Computed values

crystal  space group  system  functional  result  observed
PtSSe  -  sheet  DFT (LDA)  ionization potential (IP) 6.1 eV  -
HfZrMoNb2N5  Imm2  -  DFT-PBE  calculated Eg 0.0 eV  -
A-type La2O3  -  [11-20] axis strained uniaxially by +3%  GW (G₀W₀@PBE)  calculated Eg 5.1 eV  unstrained La2O3 (P-3m1): band gap = 5.5 eV
GaAlAs2  P3m1  -  SCAN  calculated minimum direct band gap 1.130 eV  -
Sr3Zr3In2N2  P-4m2  (001) in-plane biaxial strain of -2.4%  DFT-PBEsol  mean atomic volume 21 Å³/atom  -
ScCoO3  Pnma  at p = 3 GPa  PET-OMat-S (machine-learned potential)  enthalpy difference with respect to the P4mm structure -334.2 meV/atom  -
Ba2FeNbO6  Fm-3m  -  hybrid DFT (HSE06)  calculated Eg 2.6 eV  -
θ-Al2Cu  I4/mcm  +1% biaxial strain in the (001) plane  EAM (force field)  mean atomic volume 15 Å³/atom  unstrained Al2Cu (I4/mcm): volume = 14.96 Å³/atom (diffraction)